* Al3PAs2 [P3m1]: PBEsol (remark: without LO-TO splitting) top optical phonon 426 cm⁻¹
* rutile tin(IV) oxide [P4_2/mnm]: PBEsol (remark: without LO-TO splitting) top optical phonon 733 cm⁻¹ [experiment: highest zone-centre phonon = 773 cm⁻¹ (rutile (cassiterite), Raman)]